First-principles data

germanium in P4₃2₁2, #96, under biaxial strain of +3% in the (001) plane, other dimensions fixed; HSE; calculated Eg^dir 0.585 eV; E_strained − E_unstrained 20.63 meV per atom; average in-plane stress (σxx + σyy)/2 (tensile > 0) 4.938 GPa
BaMg₃Te₄ in Pm-3m, #221; r²SCANh; calculated Eg^dir 0.774 eV
AlB₂P₃ in P3m1, #156; r²SCAN; calculated Eg^dir 1.786 eV
KNa₂POS₃ in Cm, #8, biaxially strained by +3% in the (001) plane; LDA; calculated Eg^dir 3.030 eV
ordered Cd₀.₈Mg₀.₂Te in Imm2, #44; GW (G0W0@r²SCAN); calculated Eg^dir 1.952 eV
Cd2Zn3S2Te3 in R3m, at 0.5 GPa; HSE; calculated Eg^dir 0.954 eV
ordered Ge₀.₅Si₂Sn₀.₅C₂ in I-4, #82; TASK; calculated Eg^dir 1.715 eV
Ti3Pt3Ge2Si in I-4m2; HSEsol; calculated Eg^dir 1.844 eV
orthorhombic lanthanum scandate; HSE; calculated Eg^dir 5.872 eV [experiment: band gap 6.0 eV (onset of optical conductivity)]
Rb₃SeO₄H in P-43m, #215, lattice fixed to that of Cs₃SeO₄H; SG4; calculated Eg^dir 3.143 eV
InGa5ScSb7 in R3m; revPBE0+SOC; calculated Eg^dir 0.990 eV
Mg4S2SeTe in R3m; HSE; calculated Eg^dir 2.242 eV; harmonic mean of the directional hole effective masses 0.470 mₑ